Crystal; Symmetry; Case; Functional; Volume per atom [Å³/atom]; measured
WSeBr; No. 2; -; r²SCAN+rVV10; 22.6; -
ThCoGe3 (thorium cobalt germanide); No. 107; -; r2SCAN meta-GGA; 18.2; -
In2Hf4N3 (indium hafnium nitride); No. 166; -; r2SCAN meta-GGA; 15.5; -
LiCo2Si2 (lithium cobalt silicide); No. 139; -; r2SCAN meta-GGA; 13.3; -
M-samarium tantalate; -; -; r2SCAN meta-GGA; 12.9; -
PbHfS3; Pnma; -; r²SCAN+rVV10; 23.5; volume 23.40 Å³/atom (diffraction)
vacancy-ordered double perovskite Cs2HfBr6; Fm-3m; -; r²SCAN+rVV10; 34.6; -
tripotassium vanadate (K3VO4); No. 62; non-spin-polarized; r2SCAN meta-GGA; 17.3; K3VO4 (I-42m): volume 17.82 Å³/atom (diffraction)
ThSn2O4 (thorium tin oxide); No. 139; -; r²SCAN+rVV10; 16.4; -
intermetallic GdNiIn; No. 189; -; r2SCAN meta-GGA; 20.4; -
intermetallic LiBa2Pt2; No. 71; -; DFT (PBE); 26.3; -
Sn2OS; No. 129; -; HSE06+D3; 20.7; -